Simulation summary

Formula & Symmetry & Case & Method & Remark & Result & experimental value \\
\hline
Zn₅HgSe₃Te₃ & P3m1, No. 156 & sheared by +2.25% between the [112̄0] and [11̄00] axes & DFT (PBEsol) & - & E_strained − E_unstrained 0.889 meV per atom; τ 0.485 GPa & - \\
ω-Ti & - & ε_[0001] = +1%, uniaxial & HSE06 hybrid DFT & - & atomic volume 17.1 Å^3/atom & unstrained Ti (P63/mmc): volume 17.66 Å³/atom (diffraction) \\
Ni-Au compound NiAu & R3̄m, No. 166 & lattice parameters set to PtAu values & DFT-LDA & - & net magnetization 0.25 μ_B/atom & - \\
Ga6NAs5 & P3m1 & - & M05 & - & calculated electronic band gap 0.70 eV & - \\
Nb7Co6 & R-3m & -1% uniaxial strain along [1-100] & r2SCAN meta-GGA & - & atomic volume 14.0 Å^3/atom & - \\
Zr₄MoN₃ (zirconium molybdenum nitride) & P6₃/mmc, No. 194 & - & DFT-LDA & doubtful: it includes the strain energy of another functional's geometry & heat of formation -1.50 eV/atom & - \\
K₂MoF₆ (potassium molybdenum fluoride) & P3̄m1, No. 164 & - & r2SCAN meta-GGA & doubtful: the cells may be in different spin or electronic states, so their differences needn't come from the stated change & heat of formation -2.95 eV/atom & - \\
MoB & I41/amd & at 10 GPa & DFT (PBEsol) & - & a-axis length 3.075 Å; c lattice constant 16.73 Å; volumetric mass density 8.965 g/cm3; average nearest-neighbour interatomic distance 2.065 Å; average distance from the Mo site to its 7 nearest neighbors 2.315 Å & MoB (MoB type, I41/amd) at ambient pressure: a = 3.11 Å; MoB (α, I41/amd) at ambient pressure: density 8.65 g/cm³ \\
Sc₂Hg₃Sb₄ (scandium mercury antimonide) & P4̄3m, No. 215 & ε_[110] = +3.6%, uniaxial & vdW-DF2 & - & calculated minimum vertical band gap 0.573 eV & - \\
RuP₄ (ruthenium phosphide) & C222₁, No. 20 & - & DFT (PBEsol) & - & heat of formation -0.50 eV/atom & - \\
Nb-Fe compound Nb₂Fe₇ & Fmmm, No. 69 & - & OFR2 & - & N(E) within ~0.2 eV of EF 0.798 states/eV per atom; spin polarisation in the vicinity of the Fermi level -10.11 %; maximum atom-resolved spin moment 2.105 μ_B & - \\
ordered Cd₀.₅Hg₀.₅S & Pna2₁, No. 33 & biaxial ε∥ = +1.5%, (001) plane & Stillinger-Weber (force field) & - & E_strained − E_unstrained 4.338 meV per atom; half-trace of the in-plane stress tensor (compression negative) 1.827 GPa & - \\
Cs₃H₂F & I4/mmm, No. 139 & - & PET-MAD-S 1.6 (machine-learned potential) & - & heat of formation -1.11 eV/atom & - \\
Ru-Cu-Al compound RuCu₃Al₅ & I4̄m2, No. 119 & ε_[100] = +2.4%, uniaxial & PET-OMat-S (machine-learned potential) & - & atomic volume 15.8 Å^3/atom & - \\
TaSe₅ (tantalum selenide) & Cmcm, No. 63 & biaxial ε∥ = -1%, (100) plane & HSE06+D3(BJ) & - & N(E) within ~0.4 eV of EF 0.261 states/eV per atom; E_strained − E_unstrained 1.229 meV per atom; half-trace of the in-plane stress tensor (compression negative) -0.869 GPa & - \\
Ti₄AlN₃ (titanium aluminum nitride) & P6₃/mmc, No. 194 & biaxial ε∥ = -2.4%, (0001) plane & MACE-MPA-0 (machine-learned potential) & - & atomic volume 10.9 Å^3/atom & unstrained Ti4AlN3 (P63/mmc): volume 11.33 Å³/atom (diffraction) \\